| compound | space group | experiment | functional | remark | result |
|---|---|---|---|---|---|
| GaSe with Be impurities at 10^16.5 cm⁻³, grown at 900 °C under conditions corresponding to 0 on a scale from anion-poor (0) to anion-rich (1) | - | - | VASP (PBEsol with hybrid band edges) | - | log₁₀ of the concentration of compensating charges in cm⁻³ 17.56; μ − μ_sat -0.697 eV |
| antiperovskite InSc3N | #221 | volume 17.60 Å³/atom (diffraction) | PBE | - | atomic volume 18 Å³ per atom |
| Si: the Si(001) surface with 3 Ge and 1 Si added, structure e22810 | - | - | Our DFT code (PBEsol) | - | E − E_start -0.32 eV |
| tetragonal ordered ZnTe0.2Se0.8 | #82 | - | HSE06 | - | computed energy band gap 2.4 eV |
| tetragonal BPSe2S2 | #81 | - | r2SCAN+rVV10 | - | computed energy band gap 1.9 eV |
| rhombohedral Pd3Ra | #166 | - | r2SCAN | the magnetic order is undecided | magnetic moment per atom 0.1 μ_B/atom |
| hexagonal Al6AcLa | #187 | - | r2SCAN | - | magnetic moment per atom 0.0 μ_B/atom |
| SnS with Tl impurities at 10^19 cm⁻³, grown at 500 °C under conditions corresponding to 1 on a scale from anion-poor (0) to anion-rich (1) | - | - | HSE (33% exact exchange) defect energies in mass action | - | log10 of the hole concentration in cm⁻³ 19.25; log₁₀ of the concentration of compensating charges in cm⁻³ 14.68; log₁₀ of the solubility C_sol in cm⁻³ 19.71; μ − μ_sat -0.193 eV |
| trigonal AuYTe2 | #156 | - | r2SCAN | - | formation energy from the elements -1.0 eV per atom |
| NiIn2 | Fm-3m | - | r2SCAN | - | ρ_calc 8.17 g cm⁻³; ΔE vs. competing phases 11 meV/atom; cohesive energy (E_coh) 3.34 eV per atom; density of states at the Fermi energy 0.43 per eV per atom |
| Th3N4 | R-3m | - | r2SCAN+rVV10 | - | computed direct gap E_g^dir 2.17 eV |
| rhombohedral ZrSrN2 | #166 | - | r2SCAN+rVV10 | - | ρ_calc 5.94 g cm⁻³; ΔE vs. competing phases -98 meV/atom; cohesive energy (E_coh) 6.02 eV per atom |
| orthorhombic Zr3PbSi4O16 | #21 | - | r2SCAN+rVV10 | - | magnetic moment per atom 0.0 μ_B/atom |
| diindium pentatelluride(I) | #9 | In2Te5 (phase not stated): formation enthalpy -175.3 kJ/mol (298.15 K) | r2SCAN+rVV10 | - | formation energy from the elements -0.3 eV per atom |
| cubic IrLu2Na | #225 | - | PBE | - | magnetic moment per atom 0.0 μ_B/atom |
| LaRhSi | P213 | - | r2SCAN+rVV10 | - | ρ_calc 6.93 g cm⁻³; ΔE vs. competing phases -25 meV/atom; cohesive energy (E_coh) 6.00 eV per atom; density of states at the Fermi energy 0.30 per eV per atom |